1. GeSi9C2 (Pm, no. 6), P atom occupying a Si lattice site (P(Si)) (site 3 of 9), on 1 of 18 sublattice sites: DFT (LDA) density of electronic states g(E) within roughly 0.4 eV on either side of the Fermi level 0.133 states/eV per atom
2. Co7Ti4Ge6 (Im-3m, no. 229), neutral Ge antisite on the Co site (Ge(Co)) (6-fold site), 34-atom host supercell: DFT-PBEsol (remark: doubtful) density of electronic states g(E) within roughly 0.4 eV on either side of the Fermi level 0.828 states/eV per atom
3. Zn3Ti3N (Fd-3m, no. 227), neutral Zn vacancy (V(Zn)) (6-fold site), 28-atom host supercell: DFT-PBEsol density of electronic states g(E) within roughly 0.4 eV on either side of the Fermi level 0.766 states/eV per atom
4. B1 iron monoxide: revPBE density of electronic states g(E) within roughly 0.4 eV on either side of the Fermi level 0.714 states/eV per atom, near-EF spin polarization -94.99 %, largest atomic spin magnetic moment 3.468 Bohr magnetons [measured: ordered moment = 4.03 μB (for Fe, for the composition Fe₀.₉₉O, at 8 K, by neutron diffraction, on a powder)]
5. Na6GeSe (P-6m2), neutral Na vacancy (9-fold site), 24-atom cell: DFT-PBEsol density of electronic states g(E) within roughly 0.4 eV on either side of the Fermi level 0.304 states/eV per atom
6. ZrNbN2 (P-6m2), S substituting for N, 1 in 18: DFT-r2SCAN density of electronic states g(E) within roughly 0.4 eV on either side of the Fermi level 0.377 states/eV per atom
7. Ta3Hf2C5 (R-3m, no. 166), O atom occupying a C lattice site (O(C)) (site 2 of 3), 6.67% O-doped: rev-vdW-DF2 density of electronic states g(E) within roughly 0.4 eV on either side of the Fermi level 0.251 states/eV per atom
8. Sc5Si3 (P63/mcm, no. 193): revPBE density of electronic states g(E) within roughly 0.4 eV on either side of the Fermi level 0.698 states/eV per atom
9. NbTa2Si6 (C222, no. 21), Zr atom occupying a Nb lattice site (Zr(Nb)), on 1 of 4 sublattice sites: DFT-PBE density of electronic states g(E) within roughly 0.4 eV on either side of the Fermi level 0.306 states/eV per atom
10. Ir2RuTiO8 (Pmmm, no. 47), F atom occupying an O lattice site (F(O)) (next to 2 Ir and 1 Ru), on 1 of 16 sublattice sites: DFT-PBE (remark: doubtful: the average over energy may be far from the value at the Fermi level itself, and can even change the other way) density of electronic states g(E) within roughly 0.4 eV on either side of the Fermi level 0.521 states/eV per atom
11. NbTaC2 (P-6m2, no. 187): TPSS density of electronic states g(E) within roughly 0.4 eV on either side of the Fermi level 0.420 states/eV per atom
12. Al2NiRu (Fm-3m, no. 225): DFT-PBEsol density of electronic states g(E) within roughly 0.4 eV on either side of the Fermi level 0.362 states/eV per atom
13. RuTiHfN3 (P3m1, no. 156): DFT-PBE density of electronic states g(E) within roughly 0.4 eV on either side of the Fermi level 0.368 states/eV per atom
14. TaYBe2Si2 (P-3m1, no. 164), neutral Ta vacancy (V(Ta)), 24-atom host supercell: DFT-PBEsol density of electronic states g(E) within roughly 0.4 eV on either side of the Fermi level 0.320 states/eV per atom
15. NbZrCN (P4/mmm, no. 123), vanadium atom occupying a Zr lattice site, 25% V-doped: DFT-r2SCAN density of electronic states g(E) within roughly 0.4 eV on either side of the Fermi level 0.378 states/eV per atom, near-EF spin polarization 6.85 %
16. niobium gallium carbide MAX phase, Al atom occupying a Ga lattice site (Al(Ga)), 12.5% Al-doped: DFT-PBE density of electronic states g(E) within roughly 0.4 eV on either side of the Fermi level 0.403 states/eV per atom
17. AlCuRuNb (Pmmm, no. 47), neutral Cu antisite on the Nb site (Cu(Nb)), 32-atom host supercell: optB88-vdW density of electronic states g(E) within roughly 0.4 eV on either side of the Fermi level 0.518 states/eV per atom
18. MnMg6LiO8 (P4/mmm, no. 123), H atom occupying an O lattice site (H(O)) (next to 6 Mg), on 1 of 16 sublattice sites: DFT-PBE density of electronic states g(E) within roughly 0.4 eV on either side of the Fermi level 0.078 states/eV per atom, near-EF spin polarization 71.25 %, net magnetic moment of the simulation cell (spin only) 8.98 Bohr magnetons, largest atomic spin magnetic moment 4.025 Bohr magnetons
19. MoW2Nb (Pmmm, no. 47): revPBE density of electronic states g(E) within roughly 0.4 eV on either side of the Fermi level 0.452 states/eV per atom
20. Zr4CN3 (Pmmm), neutral N interstitial, 32-atom cell: DFT-PBE density of electronic states g(E) within roughly 0.4 eV on either side of the Fermi level 0.282 states/eV per atom
21. Co7Ir3 (P3m1, no. 156): DFT (LDA) (remark: doubtful: the run may have ended in a false, metastable or unconverged electronic or spin state) density of electronic states g(E) within roughly 0.4 eV on either side of the Fermi level 1.226 states/eV per atom, near-EF spin polarization -19.09 %, largest atomic spin magnetic moment 1.697 Bohr magnetons
22. MnP-type nickel monosilicide (Pnma, no. 62): RPBE density of electronic states g(E) within roughly 0.4 eV on either side of the Fermi level 0.292 states/eV per atom
23. Ga3InPSb3 (Pm, no. 6): DFT-PBEsol density of electronic states g(E) within roughly 0.4 eV on either side of the Fermi level 0.080 states/eV per atom, mixing energy relative to Ga4PSb3 and In4PSb3 in the Amm2 structure 16.61 meV atom⁻¹
24. Mn2VTiB2 (Fmm2, no. 42): DFT-PBEsol density of electronic states g(E) within roughly 0.4 eV on either side of the Fermi level 0.856 states/eV per atom, near-EF spin polarization 3.07 %, largest atomic spin magnetic moment 0.309 Bohr magnetons, mixing energy relative to VMnB and TiMnB in the Fmmm structure 11.81 meV atom⁻¹
25. NbTa3Si4C8 (P3m1, no. 156), neutral Nb antisite on the Si site (Nb(Si)) (site 2 of 4), 48-atom host supercell: DFT-r2SCAN density of electronic states g(E) within roughly 0.4 eV on either side of the Fermi level 0.192 states/eV per atom
26. NbTi2N3 (Pmmm, no. 47): WC density of electronic states g(E) within roughly 0.4 eV on either side of the Fermi level 0.441 states/eV per atom
27. NbZrO4 (P-4m2), F substituting for O (next to 2 Zr), 1 in 16: DFT-PBE density of electronic states g(E) within roughly 0.4 eV on either side of the Fermi level 0.473 states/eV per atom
28. SnP3 (R-3m), neutral P vacancy, 32-atom cell: DFT-PBEsol (remark: doubtful: the average over energy may be far from the value at the Fermi level itself, and can even change the other way) density of electronic states g(E) within roughly 0.4 eV on either side of the Fermi level 0.243 states/eV per atom
29. Co3Ir (Pmm2): DFT-r2SCAN density of electronic states g(E) within roughly 0.4 eV on either side of the Fermi level 0.857 states/eV per atom, near-EF spin polarization -47.60 %, largest atomic spin magnetic moment 2.070 Bohr magnetons
30. Ta3C2Si (P63/mmc, no. 194), B atom occupying a C lattice site (B(C)), 6.25% B-doped: DFT-PBEsol density of electronic states g(E) within roughly 0.4 eV on either side of the Fermi level 0.423 states/eV per atom
31. ReMo3S8 (Imm2, no. 44): r2SCAN+D3(BJ) density of electronic states g(E) within roughly 0.4 eV on either side of the Fermi level 0.228 states/eV per atom
32. ScBiSTe2 (R3m, no. 160), neutral Te antisite on the Bi site (Te(Bi)) (site 2 of 2), 30-atom host supercell: r2SCAN+rVV10+SOC density of electronic states g(E) within roughly 0.4 eV on either side of the Fermi level 0.234 states/eV per atom